First-principles data

AM05 run on D022 InPd3, uniaxial ε_[100] = +3%, ε_⊥ = 0 finished: electronic DOS in a window of about ±0.2 eV centered on the Fermi energy = 0.417 states/eV per atom, Fermi-surface average of v_F = 6.257 10⁵ m/s
hybrid DFT (HSE06) run on BaScPd2Sb2 (space group P-3m1) finished: electronic DOS in a window of about ±0.2 eV centered on the Fermi energy = 0.301 states/eV per atom
hybrid DFT (HSE06) run on Co3FePt (space group P21/m), pressure: 4 GPa finished: electronic DOS in a window of about ±0.2 eV centered on the Fermi energy = 0.262 states/eV per atom, spin polarisation in the vicinity of the Fermi level = -29.81 %, maximum local spin moment = 3.402 μB
AM05 run on RhV (space group Pmma) finished: electronic DOS in a window of about ±0.2 eV centered on the Fermi energy = 1.408 states/eV per atom, Fermi-surface average of v_F = 2.802 10⁵ m/s
DFT (PBEsol) run on In4Sb3Se (space group Cmmm) finished: electronic DOS in a window of about ±0.2 eV centered on the Fermi energy = 0.500 states/eV per atom
DFT (LDA) run on AsSbZn (space group P3m1), -4.5% biaxial strain parallel to (0001) finished: electronic DOS in a window of about ±0.2 eV centered on the Fermi energy = 0.385 states/eV per atom, Fermi-surface average of v_F = 9.816 10⁵ m/s, total energy per atom referenced to zero strain = 28.28 meV per atom, half-trace of the in-plane stress tensor (compression negative) = -4.770 GPa
MVS run on Co3Rh (space group P-6m2) finished: electronic DOS in a window of about ±0.2 eV centered on the Fermi energy = 0.794 states/eV per atom, Fermi-surface average of v_F = 3.838 10⁵ m/s, spin polarisation in the vicinity of the Fermi level = -63.21 %, maximum local spin moment = 1.957 μB
DFT (PBEsol) run on Cr2PtRh (space group Cmmm) (remark: not the ground state; doubtful) finished: electronic DOS in a window of about ±0.2 eV centered on the Fermi energy = 1.203 states/eV per atom, Fermi-surface average of v_F = 2.918 10⁵ m/s, polycrystalline shear modulus in the Voigt-Reuss-Hill approximation = 174.5 GPa, isotropic Young's modulus in the Voigt–Reuss–Hill (VRH) scheme = 436.5 GPa, isotropic Poisson ratio (VRH) = 0.251, polycrystalline longitudinal elastic wave velocity v_l = 6.347 km/s
TASK run on CGaV2 (space group P63/mmc) finished: electronic DOS in a window of about ±0.2 eV centered on the Fermi energy = 0.556 states/eV per atom
r²SCAN+rVV10 run on SnGeSe4 (space group C2/m), on the lattice of SnPtSe4 finished: electronic DOS in a window of about ±0.2 eV centered on the Fermi energy = 0.225 states/eV per atom
r²SCAN+SOC run on BiRh4Zn3 (space group I4/mmm) finished: electronic DOS in a window of about ±0.2 eV centered on the Fermi energy = 0.229 states/eV per atom
hybrid DFT (HSE06) run on Nb3Ru4In (space group R-3m), -0.75% biaxial strain in the (0001) plane finished: electronic DOS in a window of about ±0.2 eV centered on the Fermi energy = 0.646 states/eV per atom, total energy per atom referenced to zero strain = 2.247 meV per atom, half-trace of the in-plane stress tensor (compression negative) = -3.187 GPa
DFT (LDA) run on lanthanum ferrite (LaFeO3) (space group R-3c) finished: electronic DOS in a window of about ±0.2 eV centered on the Fermi energy = 0.633 states/eV per atom, spin polarisation in the vicinity of the Fermi level = -68.11 %, maximum local spin moment = 2.390 μB [experiment: LaFeO3 (orthorhombic perovskite, Pnma): ordered moment 4.6 μB (for Fe)]
hybrid DFT (HSE06) run on Fe2In4LuY (space group Amm2) finished: electronic DOS in a window of about ±0.2 eV centered on the Fermi energy = 0.406 states/eV per atom, spin polarisation in the vicinity of the Fermi level = -16.00 %, maximum local spin moment = 3.008 μB
DFT (PBEsol) run on Cr3GeP (space group Cmcm) finished: electronic DOS in a window of about ±0.2 eV centered on the Fermi energy = 1.016 states/eV per atom
OFR2 run on Ge7Sn3 (space group I-4m2) finished: electronic DOS in a window of about ±0.2 eV centered on the Fermi energy = 0.084 states/eV per atom